Computed values

crystal  symmetry  system  experimental value  theory  remark  result
HfIrCuIn  F-43m  -  -  rMS-RPBEl  -  electronic DOS in a window of about ±0.2 eV centered on the Fermi energy 0.577 states/eV per atom; ⟨vF⟩ 4.569 10⁵ m/s
VPtGa  P-62m  -  -  BEEF-vdW  doubtful  average volume per atom 14.8 A^3/atom
YInOSe2  P4/nmm  -  -  PBEsol  -  average electron effective mass 0.16 mₑ
In3As2  P-3m1  -  -  LDA (VWN)  -  electronic DOS in a window of about ±0.2 eV centered on the Fermi energy 0.344 states/eV per atom
BeZn3Te4  P-43m  (001) plane strained biaxially by +3%  -  MACE-MPA-0 (machine-learned potential)  -  average volume per atom 28.6 A^3/atom
WTa2Al  P42/mmc  -  -  PET-OMAD-S (machine-learned potential)  -  ΔHf -0.11 eV/atom
MoSi3C4  Cm  -  -  r2SCAN  -  ΔHf 0.07 eV/atom
MnAu5  P-62m  [0001], [1-100] shear strain component = +4.5%  -  r²SCAN+rVV10  -  magnetic moment 0.75 μB per atom
LuAuF6  R-3  -  -  WC  doubtful: it relaxed to a cell whose proportions differ from the given one's by over 8%  average volume per atom 15.4 A^3/atom
B3GaSb4  P3m1  -  -  LDA  -  ΔHf 0.38 eV/atom
CdIn2GeO6  R3  -  -  r2SCAN  -  ΔHf -1.70 eV/atom
AuCdI3  C2/m  -  -  HSE06+D3(BJ)  -  computed Eg^dir 2.192 eV; direction-averaged hole mass mh (harmonic mean) 0.990 mₑ; Hill shear modulus 7.07 GPa; Young's modulus (Voigt–Reuss–Hill average) 19.42 GPa; Voigt-Reuss-Hill Poisson ratio ν_VRH 0.372
TiSi  P4/mmm  cell parameters taken from TiAl  unstrained TiSi (Pnma): band gap = 0 eV (metallic, no gap)  GAM  -  computed bandgap 0.00 eV
CaSnF6  Fm-3m  P = 4 GPa  -  r2SCAN  without LO-TO splitting  highest phonon wavenumber at q = 0 (without LO–TO splitting) 675 cm^-1
Cd3Be2SSe4  R3m  -  -  r2SCAN  -  ΔHf -0.74 eV/atom
NbWSe4  P2/m  -  -  HSE06  doubtful: it includes the strain energy of another functional's geometry  ΔHf -0.59 eV/atom
Ca4GeS5  I4  -  -  PBEsol  without LO-TO splitting  highest phonon wavenumber at q = 0 (without LO–TO splitting) 256 cm^-1
HgGaAlTe3Se  P1  -  -  PBEsol  doubtful  static dielectric constant 13.9
Ba2Pd2TeSe  C2/m  -  -  PBEsol  -  average volume per atom 26.4 A^3/atom
La2CdSi  Fm-3m  -  -  optB88-vdW  without LO-TO splitting  highest phonon wavenumber at q = 0 (without LO–TO splitting) 184 cm^-1
NbRu2Pt  P4/mmm  -  -  PBEsol  -  Debye characteristic temperature from elastic data 478.6 K
NbCo2Al3  P4/mmm  -  -  r2SCAN  -  average volume per atom 13.0 A^3/atom
anatase HfO2  I41/amd  P = 12 GPa  HfO2 (P21/c) at ambient pressure: volume = 11.53 Å³/atom (diffraction)  PET-OMAD-S (machine-learned potential)  -  average volume per atom 13.0 A^3/atom
InNbO4  P2/c  P = 2 GPa  -  DD-RSH-CAM  -  computed Eg^dir 6.287 eV